Calculated properties

r2SCAN meta-GGA run on orthorhombic La2CuO4 finished: V/N = 13.7 A^3/atom; vs measured: volume = 13.63 Å³/atom (diffraction)